Calculated properties

| Crystal | Symmetry | System | Theory | Result | experimental value |
|---|---|---|---|---|---|
| RbTl2BrCl2 | P4/mmm | - | the Bethe-Salpeter equation (on r²SCAN's bands) | binding energy of the lowest singlet exciton by the Bethe-Salpeter equation 0.260 eV; height of the first bright exciton above the lowest singlet 0.000 meV | - |
| monoclinic GeOF₂ | #9 | - | the Bethe-Salpeter equation (on r²SCAN's bands) | binding energy of the lowest singlet exciton by the Bethe-Salpeter equation 1.071 eV; height of the first bright exciton above the lowest singlet 0.000 meV; total oscillator strength of the first bright exciton 0.13 per nm³; height of the lowest singlet exciton above the lowest triplet 313.9 meV | - |
| monoclinic CaGaF₅ | #15 | - | the Bethe-Salpeter equation (on r²SCAN's bands) | binding energy of the lowest singlet exciton by the Bethe-Salpeter equation 1.802 eV; height of the first bright exciton above the lowest singlet 356 meV; total oscillator strength of the first bright exciton 0.98 per nm³; best-polarised oscillator strength of the first bright exciton 3.0 per nm³; height of the lowest singlet exciton above the lowest triplet 193.9 meV | - |
| rhombohedral NaCdF₃ | #161 | gap: HSE06 | the Bethe-Salpeter equation (on r²SCAN's bands) | binding energy of the lowest singlet exciton by the Bethe-Salpeter equation 1.322 eV; height of the first bright exciton above the lowest singlet 850 meV; height of the lowest singlet exciton above the lowest triplet 156.0 meV | - |
| Ba2SrWO6 | Fm-3m | - | the Bethe-Salpeter equation (on r²SCAN's bands) | binding energy of the lowest singlet exciton by the Bethe-Salpeter equation 1.033 eV; height of the first bright exciton above the lowest singlet 498 meV; total oscillator strength of the first bright exciton 1.33 per nm³; height of the lowest singlet exciton above the lowest triplet 295.1 meV | - |
| rhombohedral RbYS₂ | #166 | - | the Bethe-Salpeter equation (on r²SCAN's bands) | binding energy of the lowest singlet exciton by the Bethe-Salpeter equation 0.526 eV; height of the first bright exciton above the lowest singlet 0.000 meV; separation of the lowest singlet from the first that isn't dark 0.000 meV; total oscillator strength of the first bright exciton 0.49 per nm³; best-polarised oscillator strength of the first bright exciton 0.7 per nm³; height of the lowest singlet exciton above the lowest triplet 128.6 meV | - |
| monoclinic NaPOS₂ | #4 | gap: G0W0 | the Bethe-Salpeter equation (on r²SCAN's bands) | binding energy of the lowest singlet exciton by the Bethe-Salpeter equation 1.554 eV; height of the lowest singlet exciton above the lowest triplet 484.8 meV | - |
| BaSbO2Cl | Cmcm | - | the Bethe-Salpeter equation (on r²SCAN's bands) | binding energy of the lowest singlet exciton by the Bethe-Salpeter equation 0.836 eV; height of the first bright exciton above the lowest singlet 748 meV; separation of the lowest singlet from the first that isn't dark 400 meV; total oscillator strength of the first bright exciton 0.24 per nm³; best-polarised oscillator strength of the first bright exciton 0.7 per nm³; height of the lowest singlet exciton above the lowest triplet 385.7 meV | - |
| rhombohedral Sr₁₄Sn₃As₁₂ | #146 | gap: HSE06 | the Bethe-Salpeter equation (on r²SCAN's bands) | binding energy of the lowest singlet exciton by the Bethe-Salpeter equation 0.146 eV; separation of the lowest singlet from the first that isn't dark 9 meV; height of the lowest singlet exciton above the lowest triplet 30.3 meV | - |
| hexagonal CaPb₂Cl₆ | #189 | - | the Bethe-Salpeter equation (on r²SCAN's bands) | binding energy of the lowest singlet exciton by the Bethe-Salpeter equation 0.268 eV; height of the first bright exciton above the lowest singlet 47 meV; total oscillator strength of the first bright exciton 1.36 per nm³; best-polarised oscillator strength of the first bright exciton 4.1 per nm³; height of the lowest singlet exciton above the lowest triplet 38.5 meV | - |
| monoclinic GaPH₃Cl | #8 | - | the Bethe-Salpeter equation (on r²SCAN's bands) | binding energy of the lowest singlet exciton by the Bethe-Salpeter equation 0.777 eV; height of the first bright exciton above the lowest singlet 0.000 meV; total oscillator strength of the first bright exciton 5.09 per nm³; best-polarised oscillator strength of the first bright exciton 15.3 per nm³; height of the lowest singlet exciton above the lowest triplet 237.1 meV | - |
| rhombohedral CuNbBr₃Cl₃ | #146 | - | the Bethe-Salpeter equation (on r²SCAN's bands) | binding energy of the lowest singlet exciton by the Bethe-Salpeter equation 0.412 eV; height of the first bright exciton above the lowest singlet 0.000 meV; total oscillator strength of the first bright exciton 1.03 per nm³; height of the lowest singlet exciton above the lowest triplet 41.7 meV | - |
| cotunnite (PbCl₂) | - | - | the Bethe-Salpeter equation (on r²SCAN's bands) | binding energy of the lowest singlet exciton by the Bethe-Salpeter equation 0.432 eV; height of the first bright exciton above the lowest singlet 0.000 meV; total oscillator strength of the first bright exciton 0.27 per nm³; best-polarised oscillator strength of the first bright exciton 0.8 per nm³; height of the lowest singlet exciton above the lowest triplet 302.6 meV | - |
| tetragonal K₂PdCl₄ | #123 | - | the Bethe-Salpeter equation (on r²SCAN's bands) | binding energy of the lowest singlet exciton by the Bethe-Salpeter equation 2.423 eV; height of the first bright exciton above the lowest singlet 2066 meV; height of the lowest singlet exciton above the lowest triplet 577.6 meV | - |
| tetragonal RbCaH₂F | #123 | - | the Bethe-Salpeter equation (on r²SCAN's bands) | binding energy of the lowest singlet exciton by the Bethe-Salpeter equation 0.852 eV; height of the first bright exciton above the lowest singlet 0.000 meV; separation of the lowest singlet from the first that isn't dark 0.000 meV; total oscillator strength of the first bright exciton 2.66 per nm³; best-polarised oscillator strength of the first bright exciton 4.0 per nm³; height of the lowest singlet exciton above the lowest triplet 417.3 meV | - |
| 3R-CuScO₂ | - | - | the Bethe-Salpeter equation (on r²SCAN's bands) | binding energy of the lowest singlet exciton by the Bethe-Salpeter equation 0.280 eV; height of the first bright exciton above the lowest singlet 0.000 meV; total oscillator strength of the first bright exciton 3.68 per nm³; best-polarised oscillator strength of the first bright exciton 5.5 per nm³ | exciton binding = 0.38 eV (the top of a reported range from 0.3 eV) |
| trigonal LiSr₂MnH₆ | #164 | - | the Bethe-Salpeter equation (on r²SCAN's bands) | binding energy of the lowest singlet exciton by the Bethe-Salpeter equation 0.972 eV; height of the first bright exciton above the lowest singlet 805 meV; separation of the lowest singlet from the first that isn't dark 659 meV; total oscillator strength of the first bright exciton 0.17 per nm³; best-polarised oscillator strength of the first bright exciton 0.3 per nm³; height of the lowest singlet exciton above the lowest triplet 382.9 meV | - |
| vacancy-ordered double perovskite Rb₂ZrCl₆ | #225 | gap: G0W0 | the Bethe-Salpeter equation (on r²SCAN's bands) | binding energy of the lowest singlet exciton by the Bethe-Salpeter equation 1.805 eV; separation of the first bright exciton from the lowest singlet 363 meV; total oscillator strength of the first bright exciton 1.52 per nm³; best-polarised oscillator strength of the first bright exciton 1.5 per nm³; height of the lowest singlet exciton above the lowest triplet 207.2 meV | - |
| rhombohedral Rb₂AgScF₆ | #148 | - | the Bethe-Salpeter equation (on r²SCAN's bands) | binding energy of the lowest singlet exciton by the Bethe-Salpeter equation 2.871 eV; separation of the first bright exciton from the lowest singlet 2270 meV; total oscillator strength of the first bright exciton 0.16 per nm³; best-polarised oscillator strength of the first bright exciton 0.2 per nm³; height of the lowest singlet exciton above the lowest triplet 509.9 meV | - |
| antifluorite Na₂O | - | - | the Bethe-Salpeter equation (on r²SCAN's bands) | binding energy of the lowest singlet exciton by the Bethe-Salpeter equation 0.687 eV; height of the first bright exciton above the lowest singlet 0.000 meV; separation of the lowest singlet from the first that isn't dark 0.000 meV; total oscillator strength of the first bright exciton 4.39 per nm³; best-polarised oscillator strength of the first bright exciton 4.4 per nm³; height of the lowest singlet exciton above the lowest triplet 103.0 meV | - |
| cubic RbBH₄ | #216 | - | the Bethe-Salpeter equation (on r²SCAN's bands) | binding energy of the lowest singlet exciton by the Bethe-Salpeter equation 1.585 eV; height of the first bright exciton above the lowest singlet 209 meV; total oscillator strength of the first bright exciton 18.80 per nm³ | - |
| cubic K₃TlCl₄ | #221 | - | the Bethe-Salpeter equation (on r²SCAN's bands) | binding energy of the lowest singlet exciton by the Bethe-Salpeter equation 0.677 eV; height of the first bright exciton above the lowest singlet 0.000 meV; total oscillator strength of the first bright exciton 5.42 per nm³; best-polarised oscillator strength of the first bright exciton 5.4 per nm³; height of the lowest singlet exciton above the lowest triplet 370.1 meV | - |
| tetragonal Li₂SrGeS₄ | #121 | - | the Bethe-Salpeter equation (on r²SCAN's bands) | binding energy of the lowest singlet exciton by the Bethe-Salpeter equation 0.250 eV | - |
| trigonal PdBrF | #156 | - | the Bethe-Salpeter equation (on r²SCAN's bands) | binding energy of the lowest singlet exciton by the Bethe-Salpeter equation 0.867 eV; height of the lowest singlet exciton above the lowest triplet 361.7 meV | - |